{"formula": "rock-salt KCl", "sg": "Fm-3m", "xc": "GGA-PBEsol", "static dielectric constant κ": 5.2, "observed": "static permittivity = 4.68 (temperature doubtful, printed as about 20 K)"}
{"formula": "Cd2Zn6SeS5Te2", "sg": "Cmm2", "case": "-1% biaxial strain in the (001) plane", "xc": "PBE+D3", "remark": "doubtful", "directionally averaged hole effective mass (harmonic mean) [m0]": 0.280}
{"formula": "BiSbS3", "case": "sheet, +3% biaxial strain in its plane", "xc": "LDA", "directionally averaged hole effective mass (harmonic mean) [m0]": 1.105}
{"formula": "Zn5STe4", "sg": "R3m", "xc": "PET-OMat-S (machine-learned potential)", "remark": "without LO-TO splitting", "top zone-centre optical mode [cm-1]": 288}
{"formula": "In2Ga5As7", "sg": "Cm", "case": "ordered Cm structure with 33% unlike-atom pairs", "xc": "GGA-PBE", "calculated Eg [eV]": 0.00}
{"formula": "Mo2CoS4", "sg": "C2/m", "case": "biaxially strained by +1% in the (001) plane", "xc": "GGA-PBEsol", "a [angstrom]": 12.28, "lattice parameter b [angstrom]": 3.191, "lattice constant c [angstrom]": 5.815, "density [g/cm3]": 6.099, "average distance from each atom to its closest neighbor [angstrom]": 2.304, "shortest S–neighbor distance in the first coordination shell [angstrom]": 2.260, "observed": "Mo2CoS4 (C2/m): a = 13.091, b = 3.277, c = 5.897 Å (diffraction, on the paper's own axes)"}
{"formula": "Ga", "sg": "Fmmm", "xc": "PBE+D3(BJ)", "density of electronic states g(E) within roughly 0.4 eV on either side of the Fermi level [states/eV per atom]": 0.348, "highest Γ-point phonon frequency of the simulation cell [cm-1]": 182.8}
{"formula": "HfSiO4", "sg": "Fmmm", "xc": "GGA-PBEsol", "heat of formation [eV per atom]": -3.06, "observed": "HfSiO4 (I41/amd): formation enthalpy = -2050 kJ/mol (powder, 298 K, drop solution calorimetry)"}
{"formula": "Hf2ZrTiO8", "sg": "P-42m", "xc": "LDA", "static dielectric constant κ": 30.8}
{"formula": "NbNiSi", "sg": "F-43m", "xc": "GGA-PBE", "lowest ω_opt(Γ) (< 0 if imaginary) [cm-1]": 250.6}
{"formula": "TaWMo2Se8", "sg": "Cm", "case": "[010] axis strained uniaxially by +1.5%", "xc": "r2SCAN+rVV10", "remark": "doubtful", "density of electronic states g(E) within roughly 0.4 eV on either side of the Fermi level [states/eV per atom]": 0.247}
{"formula": "Hg2AsI", "sg": "R3m", "xc": "LDA", "V/N [A^3/atom]": 32.0}
{"formula": "Cs4SnS4", "sg": "P-43m", "xc": "PET-MAD-S 1.6 (machine-learned potential)", "bulk modulus K [GPa]": 15}
{"formula": "ScAlTe3", "sg": "P3m1", "xc": "HSE06", "calculated Eg [eV]": 0.82}
{"formula": "TlMnLaMoO6", "sg": "F-43m", "xc": "AM05", "density of electronic states g(E) within roughly 0.2 eV on either side of the Fermi level [states/eV per atom]": 0.357, "spin polarization near the Fermi level [%]": 3.67, "maximum local spin moment [μ_B]": 3.604}
{"formula": "Si4CGe3", "sg": "Amm2", "case": "[010] axis strained uniaxially by +0.8%", "xc": "GGA-PBEsol", "longest Si–neighbour distance in the first coordination sphere [angstrom]": 2.311, "mean transverse strain ε_trans [%]": -0.218}
{"formula": "Ba2BiTaO6", "sg": "I4/m", "case": "using the Sr2BiTaO6 cell parameters", "xc": "r²SCAN", "calculated minimum direct band gap [eV]": 2.768, "observed": "Ba2BiTaO6 (R-3): band gap = 3.2 eV (film, 40 nm, optical absorption)"}
{"formula": "cubic BaZrO3", "sg": "Pm-3m", "case": "biaxially strained by -2% in the (111) plane", "xc": "optB88-vdW", "elastic strain energy [meV per atom]": 11.94, "mean in-plane stress (negative in compression) [GPa]": -6.439}
{"formula": "MnCo2", "sg": "P-3m1", "case": "pressurized to 5 GPa", "xc": "LDA", "volumetric change [%]": -1.496}
{"formula": "rock-salt LaO", "xc": "GGA-PBE", "remark": "without LO-TO splitting", "top zone-centre optical mode [cm-1]": 325}
{"formula": "LaPrCl6", "sg": "P-6", "case": "biaxially strained by +2.4% in the (0001) plane", "xc": "GGA-PBEsol", "V/N [A^3/atom]": 25.9}
{"formula": "ScSnGeSbSe5", "sg": "P3m1", "case": "biaxially strained by -1% in the (0001) plane", "xc": "r²SCAN", "remark": "doubtful: it includes the strain energy of another functional's geometry", "elastic strain energy [meV per atom]": -2.693}
{"formula": "PbSi2Ge3", "sg": "C222", "xc": "GGA-PBE", "longest Pb–neighbour distance in the first coordination sphere [angstrom]": 2.695}
{"formula": "Bi2Te3", "case": "sheet", "xc": "GGA-PBEsol", "CBM depth below vacuum [eV]": 4.33}
{"formula": "W2TiVO8", "sg": "Pmmm", "case": "+3.6% shear, axes [010] and [001]", "xc": "GGA-PBE", "remark": "doubtful", "calculated Eg [eV]": 0.00}
{"formula": "Rb2MnSe2", "sg": "Ibam", "case": "+1.8% shear strain between [010] and [100]", "xc": "LDA", "calculated Eg [eV]": 0.95}
{"formula": "orthorhombic MgSiN2", "case": "biaxially strained by +1.2% in the (010) plane", "xc": "GGA-PBEsol", "longest Si–neighbour distance in the first coordination sphere [angstrom]": 1.769, "strain perpendicular to the (010) plane [%]": -0.996}
{"formula": "SnSe2", "case": "isolated sheet", "xc": "GGA-PBE", "remark": "without LO-TO splitting", "top zone-centre optical mode [cm-1]": 249}
{"formula": "GaAl2Sb3", "sg": "I-4m2", "xc": "PET-MAD-S 1.6 (machine-learned potential)", "V/N [A^3/atom]": 29.3}
{"formula": "cubic perovskite SrSnO3", "case": "[111] axis strained uniaxially by +2%", "xc": "GGA-PBE", "remark": "doubtful", "directionally averaged hole effective mass (harmonic mean) [m0]": 1.051}
{"formula": "VMoGe4", "sg": "P21/m", "case": "[100] axis strained uniaxially by -2%", "xc": "optB86b-vdW", "density of electronic states g(E) within roughly 0.4 eV on either side of the Fermi level [states/eV per atom]": 0.441}
{"formula": "Au2GePSb", "sg": "Amm2", "xc": "SevenNet-0 (machine-learned potential)", "remark": "doubtful: it relaxed to a cell whose proportions differ from the given one's by over 8%", "heat of formation [eV per atom]": 0.05}